DFT results

LaWN3 (R3c) | PBEsol | mean atomic volume 13 A^3/atom
tetragonal Sr3Fe2O5Br2 (No. 139) | r²SCAN+rVV10 (remark: not the ground state) | mean atomic volume 17 A^3/atom [lab value: volume 16.56 Å³/atom (diffraction)]
rhombohedral CdMgS2 (No. 160), (0001)-plane biaxial strain: +0.5% | PBE | E(ε) − E(0) 0.344 meV/atom | avg. in-plane stress (+ = tension) 0.482 GPa
hexagonal LiO (No. 194), (0001)-plane biaxial strain: -1.5% | r²SCAN (remark: doubtful) | hole conductivity effective mass (directional harmonic mean) 2.676 m_e
orthorhombic Nb5CrSn5 (No. 71) | PBE | unit-cell parameter a 5.703 Å | unit-cell edge length b 9.278 Å | lattice parameter c 16.89 Å
tetragonal PbSi2N4 (No. 122) | GFN1-xTB (tight binding) | elastic stiffness constant C33 196.5 GPa | elastic stiffness constant C44 79.54 GPa | Poisson's ratio ν_H in the Hill approximation 0.294 | isotropic aggregate V_P 6.054 km s⁻¹ | shear sound speed (polycrystalline) 3.271 km s⁻¹ | Debye temperature Θ_D from the average sound velocity 467.8 K
HfVCSi (R3m), at 10 GPa | CHGNet 0.3.0 (machine-learned potential) | mean atomic volume 13 A^3/atom
rhombohedral GeSi9 (No. 160), using the SnSi9 cell parameters | HSE06 | calculated minimum direct band gap 1.868 eV
trigonal InAlP2 (No. 156), ordered P3m1 structure with 33% unlike-atom pairs | WC (remark: doubtful: it includes the strain energy of another functional's geometry) | energy relative to the P3m1 ordering with 17% unlike pairs -1.795 meV/atom
monoclinic Ta3W2Ru5 (No. 10), (001)-plane biaxial strain: -1% | PBE | D(E) averaged from about 0.2 eV below to about 0.2 eV above E_F 0.642 states/eV per atom | avg. in-plane stress (+ = tension) -3.733 GPa
wurtzite BeO (P63mc), +0.8% biaxial strain in the (10-10) plane | Tersoff (force field) (remark: without LO-TO splitting) | ω_max(Γ) 1181 cm⁻¹ [lab value: unstrained BeO (bromellite, P63mc): highest zone-centre phonon 1097 cm⁻¹ (Raman)]
tetragonal MnFeNi6 (No. 123), (001)-plane biaxial strain: +0.5% | PBE | D(E) averaged from about 0.2 eV below to about 0.2 eV above E_F 0.718 states/eV per atom | spin polarization near the Fermi level -35.60 % | max. atomic spin moment m_s 3.201 μB | E(ε) − E(0) 0.455 meV/atom | avg. in-plane stress (+ = tension) 1.235 GPa
coesite (SiO2), (001)-plane biaxial strain: +2.25% | HSE06@PBE | calculated minimum direct band gap 7.607 eV [lab value: unstrained SiO2 (P42/mnm): optical gap 8.75 eV (single crystal, 290 K, optical absorption threshold)]
hexagonal InGaN2 (No. 186), at a pressure of 8 GPa | PBEsol | volume change -4.639 %
rhombohedral W3Mo3Co7 (No. 160), +2% [0001] uniaxial strain | PBE | calculated VBM–CBM gap 0.0 eV
PdAuGe2 (Pmn21) | SCAN | D(E) averaged from about 0.2 eV below to about 0.2 eV above E_F 0.347 states/eV per atom